formula; symmetry; theory; calculated least direct gap [eV]; expt.
beta′-molybdic anhydride; P21/c, No. 14; r²SCAN+U; 2.03; MoO3 (orthorhombic alpha-MoO3, Pnma): smallest direct gap = 3.2 eV (nanostructure, diffuse reflectance spectroscopy)
FeInF6; R-3, No. 148; r²SCAN+U; 3.90; -
RuC4O4F6; P-1, No. 2; hybrid DFT (HSE06); 2.11; -
silicon monophosphide; P63/mmc, No. 194; hybrid DFT (HSE06); 2.50; SiP (Cmc21): band gap = 1.71 eV
Sr2Si5N8; Pmn21, No. 31; hybrid DFT (HSE06); 4.50; optical gap = 4.4 eV (approximate, reflection spectrum)
perovskite potassium trifluoromagnesate; Pm-3m, No. 221; hybrid DFT (HSE06); 9.91; -
Ba2SiSe4; P21/m, No. 11; hybrid DFT (HSE06); 3.25; -
zinc-blende BP; F-43m; hybrid DFT (HSE06); 4.34; BP (F-43m): smallest direct gap = 4.25 eV (film, photo- and electroreflectance)
Cu2MnI4; I-42m, No. 121; hybrid DFT (HSE06); 3.28; -
LiCuO2; C2/m, No. 12; hybrid DFT (HSE06); 2.81; -
clinoenstatite (MgSiO3); P21/c; hybrid DFT (HSE06); 6.39; MgSiO3 (enstatite, Pbca): band gap = 8.8 eV (300 K, normal-incidence specular reflectance)
Sr8Bi4O17; Cm, No. 8; hybrid DFT (HSE06); 2.12; -